Calculated properties

orthorhombic Al4As4GaInP2 [Pmm2], 1 + 1 superlattice by PBE+D3 (remark: doubtful: it includes the strain energy of another functional's geometry) => formation energy -0.45 eV/atom
rock-salt NaCl [Fm-3m] by GGA-PBE => volume 23.2 Å³/atom [experimental value: volume = 21.99 Å³/atom (293 K, diffraction)]
Sb2SeTe2, sheet, two layers, turned 180°, Se over Te by HSE06 => calculated band gap 0.60 eV
InSe, sheet, two layers, turned 180°, Se over a hollow by LDA => electron affinity 5.02 eV
FeMoCo3Pt3 [P-4m2], 1 + 1 superlattice by GGA-PBE => density 14.14 g/cm³, mean distance to the nearest neighbour 2.623 Å, lattice constant a 3.799 Å, lattice constant c 7.439 Å, mean distance from Fe to its 12 nearest neighbours 2.633 Å, mean distance from Mo to its 12 nearest neighbours 2.703 Å
tetragonal As2BiGa3 [I-4m2] by r2SCAN+D3(BJ) (remark: doubtful: it includes the strain energy of another functional's geometry) => formation energy -0.23 eV/atom
NbS2, sheet, two layers, parallel, S over S by PBE+D3(BJ) => work function 6.08 eV
AlGaP2 [P-4m2], 1 + 1 superlattice by GFN1-xTB (tight binding) => elastic Debye temperature 421.8 K
zinc-blende InSb [F-43m] by optB86b-vdW (remark: doubtful) => shear modulus (Hill average) 18.53 GPa, Young's modulus (Hill average) 48.10 GPa, elastic constant C11 55.95 GPa, elastic constant C12 31.49 GPa, elastic constant C44 24.49 GPa, Poisson's ratio (Hill average) 0.298 [experimental value: shear modulus = 22.1 GPa (isotropic average of measured elastic constants), Young's modulus = 61.9 GPa (zincblende, isotropic polycrystal average), C11 = 67.2 GPa (single crystal, 298 K, adiabatic), C12 = 36.7 GPa (single crystal, 298 K, adiabatic), C44 = 30.2 GPa (cubic ZnS structure), Poisson's ratio = 0.298 (isotropic average of measured elastic constants)]
hexagonal CNNbTa [P-6m2], 4 + 4 superlattice by LDA (remark: doubtful: it includes the strain energy of another functional's geometry) => formation energy -0.93 eV/atom
orthorhombic Ge3PbSi2 [Imm2] by PET-MAD-S 1.6 (machine-learned potential) => elastic Debye temperature 291.7 K
cubic perovskite BaGeO3 [Pm-3m] by MACE-MPA-0 (machine-learned potential) => volume 12.6 Å³/atom
HfSe2, sheet, two layers, parallel, Se over Se by PBE0@PBE => calculated band gap 1.85 eV
FeCoNi [P3m1] by GGA-PBEsol => lattice constant a 2.457 Å, lattice constant c 6.097 Å, density 9.036 g/cm³, mean distance to the nearest neighbour 2.457 Å, mean distance from Ni to its 12 nearest neighbours 2.464 Å
tetragonal GaGeNi6 [P4/mmm], 1 + 1 superlattice by r2SCAN+rVV10 => magnetic moment 0.17 μB/atom
In6N2P2SbAs [P3m1], 2 + 2 superlattice by r²SCAN (remark: doubtful: it includes the strain energy of another functional's geometry) => formation energy -0.03 eV/atom